DFT results

Task: estimate the GGA-PBE result for a sheet of Hf2SSe3.
Answer: unit cell dimension a 3.746 Å, unit-cell edge length b 12.95 Å, mean distance to the closest neighbouring atom 2.630 Å, thickness between the outermost atoms 3.261 Å, shortest bond length from S to its first coordination sphere 2.553 Å and d_max from S to its first coordination shell 2.556 Å

Q: What does PBE+D3(BJ) give for CdHg3Br8 (P-42m) (under biaxial strain of +2% in the (001) plane)?
A: The unit cell dimension a is 6.030 Å, the cell parameter along the c axis is 11.02 Å, the density ρ is 5.610 g/cm³, the mean distance to the closest neighbouring atom is 2.657 Å, the shortest bond length from Br to its first coordination sphere is 2.638 Å and the d_max from Br to its first coordination shell is 2.674 Å.

Q: What does PBE+D3(BJ) give for Re2WTiTe8 (Pm)?
A: The unit cell dimension a is 6.322 Å, the unit-cell edge length b is 3.443 Å, the cell parameter along the c axis is 13.35 Å, the density ρ is 9.320 g/cm³, the mean distance to the closest neighbouring atom is 2.713 Å and the β (conventional cell) is 94.66 deg.

Task: estimate the GGA-PBEsol result for Fe5Ni (Cmmm).
Answer: unit cell dimension a 2.812 Å, unit-cell edge length b 3.921 Å, cell parameter along the c axis 11.79 Å, density ρ 8.633 g/cm³, mean distance to the closest neighbouring atom 2.410 Å and shortest bond length from Ni to its first coordination sphere 2.408 Å

Q: What does GGA-PBEsol give for Au3InSb (P2/m) (-1.5% uniaxial deformation along [001])?
A: The unit cell dimension a is 5.903 Å, the unit-cell edge length b is 4.837 Å, the cell parameter along the c axis is 7.537 Å, the density ρ is 12.78 g/cm³, the mean distance to the closest neighbouring atom is 2.765 Å and the shortest bond length from In to its first coordination sphere is 2.720 Å.

Task: estimate the GGA-PBE result for Hf3SiO8 (C2/m) (under biaxial strain of -1% in the (010) plane).
Answer: unit cell dimension a 9.192 Å, unit-cell edge length b 6.267 Å, cell parameter along the c axis 4.697 Å, density ρ 8.488 g/cm³, mean distance to the closest neighbouring atom 1.918 Å and shortest bond length from O to its first coordination sphere 1.826 Å

Task: estimate the GGA-PBEsol result for InAlSb2 (P-4m2).
Answer: unit cell dimension a 4.481 Å, cell parameter along the c axis 6.340 Å, density ρ 5.026 g/cm³ and mean distance to the closest neighbouring atom 2.716 Å

Task: estimate the PBE+D3(BJ) result for Ga2TeSe (R3m).
Answer: unit cell dimension a 3.938 Å, cell parameter along the c axis 24.27 Å, density ρ 5.288 g/cm³, mean distance to the closest neighbouring atom 2.513 Å, shortest bond length from Ga to its first coordination sphere 2.442 Å and d_max from Ga to its first coordination shell 2.637 Å

Q: What does r²SCAN give for LaLuO3 (C2/m) (+2% uniaxial deformation along [100])?
A: The unit cell dimension a is 13.69 Å, the unit-cell edge length b is 3.775 Å, the cell parameter along the c axis is 6.507 Å, the density ρ is 8.110 g/cm³, the mean distance to the closest neighbouring atom is 2.268 Å and the shortest bond length from La to its first coordination sphere is 2.345 Å.

Task: estimate the GGA-PBEsol result for Ag2Ge2O3 (R-3m) (at 4.5 GPa).
Answer: unit cell dimension a 5.488 Å, cell parameter along the c axis 10.91 Å, density ρ 7.156 g/cm³, mean distance to the closest neighbouring atom 2.060 Å, shortest bond length from Ag to its first coordination sphere 2.412 Å and d_max from Ag to its first coordination shell 2.744 Å

Task: estimate the GGA-PBEsol result for VTiCN (R3m) (+1% uniaxial deformation along [1-100]).
Answer: unit cell dimension a 2.966 Å, cell parameter along the c axis 14.46 Å, density ρ 5.677 g/cm³, mean distance to the closest neighbouring atom 2.072 Å, shortest bond length from Ti to its first coordination sphere 2.099 Å and d_max from Ti to its first coordination shell 2.123 Å

As measured, TiO2 (rutile, P42/mnm) has a density of 4.26 g/cm³ (white pigment).
Task: estimate the GGA-PBEsol result for TiO2 (P3121).
Answer: unit cell dimension a 5.714 Å, cell parameter along the c axis 6.278 Å, density ρ 2.241 g/cm³, mean distance to the closest neighbouring atom 1.810 Å and minimum pair distance r_min around Ti sites 1.810 Å

Q: What does GGA-PBE give for SrAl2HfO6 (Imm2) (at 3 gigapascals)?
A: The unit cell dimension a is 5.341 Å, the unit-cell edge length b is 7.454 Å, the cell parameter along the c axis is 5.230 Å, the density ρ is 6.636 g/cm³, the mean distance to the closest neighbouring atom is 1.961 Å and the average nearest-neighbor distance at the 5-coordinate Hf site is 2.109 Å.

Task: estimate the GGA-PBEsol result for Pt2Pd2GeSi3 (Pm) (-0.75% uniaxial strain along [010]).
Answer: unit cell dimension a 5.606 Å, unit-cell edge length b 3.544 Å, cell parameter along the c axis 6.049 Å, density ρ 10.50 g/cm³, mean distance to the closest neighbouring atom 2.442 Å and shortest bond length from Pt to its first coordination sphere 2.406 Å

In the lab, Na2CuP (Cmcm) shows a = 8.67, b = 6.98, c = 5.3 Å (on the paper's own axes).
Task: estimate the GGA-PBEsol result for Na2CuP (Cmcm).
Answer: unit cell dimension a 8.634 Å, unit-cell edge length b 6.886 Å, cell parameter along the c axis 5.178 Å, density ρ 3.031 g/cm³ and mean distance to the closest neighbouring atom 2.576 Å

Q: What does GGA-PBEsol give for Ni2InSb (Fm-3m) (at 4 gigapascals)?
A: The unit cell dimension a is 6.240 Å, the density ρ is 9.677 g/cm³, the mean distance to the closest neighbouring atom is 2.702 Å, the shortest bond length from In to its first coordination sphere is 2.702 Å, the d_max from In to its first coordination shell is 2.702 Å and the volumetric strain is -2.952 %.